{"compound": "rock salt hafnium(III) nitride", "observed": "C44 = 150 GPa (295 K, neutron scattering), Poisson's ratio = 0.28 (sound velocity), Debye temperature = 291 K (NaCl type, 298 K, diffraction, X-ray Debye-Waller factors)", "method": "DFT-LDA", "c44 [GPa]": 130.8, "VRH Poisson's ratio": 0.256, "longitudinal sound velocity v_l (polycrystalline) [km/s]": 6.199, "transverse sound velocity v_t of the polycrystalline aggregate [km/s]": 3.553, "Debye temperature from elastic constants [K]": 526.5}
{"compound": "ordered Cd0.5Zn0.5Se", "space_group": "P3m1", "method": "PET-OMat-S (machine-learned potential)", "c44 [GPa]": 17.25}
{"compound": "K", "space_group": "Fm-3m", "method": "GGA-PBEsol", "c44 [GPa]": 2.83}
{"compound": "wurtzite indium monoarsenide", "space_group": "P6_3mc", "observed": "InAs (F-43m): Poisson's ratio = 0.3, Knoop hardness = 330 kgf/mm² (298 K), longitudinal speed of sound = 4.35 km/s, transverse speed of sound = 2.35 km/s; InAs (sphalerite, F-43m): Debye temperature = 249 K", "method": "DFT-LDA", "remark": "doubtful", "c44 [GPa]": 22.01, "VRH Poisson's ratio": 0.307, "Vickers hardness predicted by an empirical model [GPa]": 3.983, "longitudinal sound velocity v_l (polycrystalline) [km/s]": 4.073, "transverse sound velocity v_t of the polycrystalline aggregate [km/s]": 2.151, "Debye temperature from elastic constants [K]": 236.8}